First-principles data

Within GW (G0W0@PBE), Cl substituting for Br (site 1 of 3) in K2TeBr6 in P21/c (8.33% Cl) is found to have a theoretical largest gap near EF of 3.981 eV and a theoretical occupied-unoccupied gap of 3.981 eV. In the lab, undoped K2TeBr6 (P21/c) shows an optical gap of 2.17 eV (optical).

Substitutional cadmium on the magnesium site (CdMg) in tetragonal europium magnesium hydride (EuMg2H6) in P4/mmm, tetragonal (1 in every 8 substituted) was studied in HSE06, where its theoretical largest gap near EF equals 1.611 eV, its theoretical occupied-unoccupied gap equals 1.611 eV, its total spin moment ms of the cell equals 28 Bohr magnetons and its maximum site-projected spin moment equals 6.842 Bohr magnetons.

Substitutional copper on the palladium site (CuPd) (site 2 of 2) in monoclinic palladium pyrophosphate in C2/c, monoclinic (1 in every 8 substituted) was studied in HSE06, where its theoretical largest gap near EF equals 2.843 eV, its theoretical occupied-unoccupied gap equals 2.843 eV, its total spin moment ms of the cell equals 1 Bohr magnetons and its maximum site-projected spin moment equals 0.803 Bohr magnetons.

Within GW (G0W0@r²SCAN), substitutional phosphorus on the oxygen site (PO) in tetragonal Cl4 O1 Re1 in I4, tetragonal (1 in every 5 substituted) is found to have a theoretical largest gap near EF of 2.476 eV and a theoretical occupied-unoccupied gap of 2.476 eV.

Sb substituting for Zn (site 2 of 2) in Zn2SiO4 in R-3 (1 in 12) was studied in HISS, where its theoretical largest gap near EF equals 2.511 eV, its theoretical occupied-unoccupied gap equals 2.076 eV and its total spin moment ms of the cell equals 1 Bohr magnetons. In the lab, undoped Zn2SiO4 (willemite, R-3) shows a band gap of 5.4 eV.

Within HSE06, substitutional hafnium on the scandium site (HfSc) in monoclinic ordered Sc0.25Ga0.5Al0.25N in Pm, monoclinic (1 in every 4 substituted) (remark: doubtful: the moment doesn't fit the electron count, so bands are partly filled on this k-mesh) is found to have a theoretical largest gap near EF of 3.650 eV, a theoretical occupied-unoccupied gap of 0.000 eV, a total spin moment ms of the cell of 0.750 Bohr magnetons and a maximum site-projected spin moment of 0.143 Bohr magnetons.

A neutral cadmium monovacancy (VCd) in tetragonal cadmium zinc selenide (CdZn2Se3) in I-4m2, tetragonal (30 atoms/cell) was studied in PBEsol, where its theoretical largest gap near EF equals 1.020 eV and its theoretical occupied-unoccupied gap equals 0.000 eV.

A neutral titanium-on-zirconium antisite defect (TiZr) in tetragonal zirconium titanium nickel antimonide (Zr2TiNi4Sb4) in I-42m, tetragonal (33 atoms/cell) was studied in HSE06, where its theoretical largest gap near EF equals 0.725 eV and its theoretical occupied-unoccupied gap equals 0.725 eV.